At the r2SCAN level, tetragonal Pu2Pt2Ge (space group P4/mbm, tetragonal) (remark: not the ground state) shows an atomic volume of 21.7 Å3/atom. At the PBEsol level, orthorhombic FeCoNi6 (space group Cmcm, orthorhombic) (+0.5% (010) biaxial strain) shows an atomic volume of 10.6 Å3/atom. At the PBEsol level, CsCl-type calcium monotelluride shows an atomic volume of 28.9 Å3/atom. When CaTe (Fm-3m) is measured, the volume is 31.93 Å³/atom (diffraction). According to rev-vdW-DF2, triclinic Li2IrBr2Cl4 (space group P-1, triclinic) (-1% (001) biaxial strain) has an atomic volume of 21.4 Å3/atom. At the MACE-MPA-0 (machine-learned potential) level, CrRuFeAl (space group F-43m) shows an atomic volume of 12.8 Å3/atom. At the optB88-vdW level, CsCl-type CdLa shows an atomic volume of 29.7 Å3/atom. Experimentally, it has a volume of 29.66 Å³/atom (diffraction). According to PBEsol, tetragonal V3Ni4 (space group I4/mmm, tetragonal) has an atomic volume of 11.4 Å3/atom. According to r²SCAN+D3(BJ)-ATM, tetragonal AgAl2S4 (space group P-42m, tetragonal) (+0.5% (001) biaxial strain) has an atomic volume of 21.8 Å3/atom. According to PBEsol, Zr2Cu3AgSi4 (space group C222) has an atomic volume of 14.7 Å3/atom. At the r2SCAN level, triclinic Zn3PbHg2S6 (space group P1, triclinic) shows an atomic volume of 23.7 Å3/atom. According to LDA, RbLi2BrCl2 (space group Immm) (-1.6% uniaxial strain along [010]) has an atomic volume of 22.3 Å3/atom. At the PBEsol level, cubic Lu3ScSb4 (space group Pm-3m, cubic) shows an atomic volume of 26.4 Å3/atom.